Calculated properties

Within v2-sregTM, Fe3GaSi2 (P6/mmm) is found to have a mean density of states in a window of roughly ±0.4 eV centred on E_F of 0.486 states/eV per atom, an electron spin polarization in an energy window around E_F of -49.87 % and a max. atomic spin moment m_s of 1.546 μB. PtCu4Ga (P-3m1) was studied in SG4 (remark: doubtful: it includes the strain energy of another functional's geometry), where its E_form equals -0.17 eV per atom. the CaMg6Zn6(10-11) surface (P6/mmm) (8.4 Å film) was studied in DFT-r2SCAN (remark: doubtful), where its mean density of states in a window of roughly ±0.2 eV centred on E_F equals 0.373 states/eV per atom. Hf2Nb2CN2 (Imm2) was studied in DFT-r2SCAN, where its lattice constant a equals 4.480 angstrom, its b equals 4.484 angstrom, its cell parameter along the c axis equals 8.957 angstrom, its volumetric mass density equals 10.76 g cm⁻³, its mean NN distance equals 2.176 angstrom and its shortest interatomic contact equals 2.126 angstrom. CuNiAl12 (R-3) was studied in DFT-r2SCAN, where its V/N equals 15.0 Å3/atom. the ZrSi2O6(001) surface (C2/c) (7.6 Å film) was studied in MACE-MPA-0 (machine-learned potential), where its surface energy σ equals 1.55 J m⁻². Within r2SCAN+SOC, the CaSn2Te3(001) surface (Immm) (13.4 Å film) is found to have an ionisation energy of 4.82 eV. Within WC, rhodium on the cobalt site (RhCo) in ScCoSn4 (Fmmm) (1 in 4) is found to have a mean density of states in a window of roughly ±0.4 eV centred on E_F of 0.526 states/eV per atom. Within DFT-r2SCAN, the NbMoCo4(10-10) surface (P-3m1) (8.1 Å film) (remark: doubtful) is found to have a net magnetization of 1.00 μB per atom. Within DFT-HSE06, YMn6Ge6 (P6/mmm) (remark: doubtful: it relaxed to a cell whose proportions differ from the given one's by over 8%) is found to have a mean density of states in a window of roughly ±0.4 eV centred on E_F of 0.327 states/eV per atom, an electron spin polarization in an energy window around E_F of -4.52 % and a max. atomic spin moment m_s of 4.102 μB. Experimentally, it has an ordered moment of 1.98 μB (for Mn, 2 K, neutron diffraction). Within r2SCAN+D3(BJ), sudovikovite (platinum diselenide) is found to have a mean density of states in a window of roughly ±0.4 eV centred on E_F of 0.221 states/eV per atom. Zr3AlN (Cmcm) was studied in MS-PBEl, where its mean density of states in a window of roughly ±0.4 eV centred on E_F equals 0.579 states/eV per atom.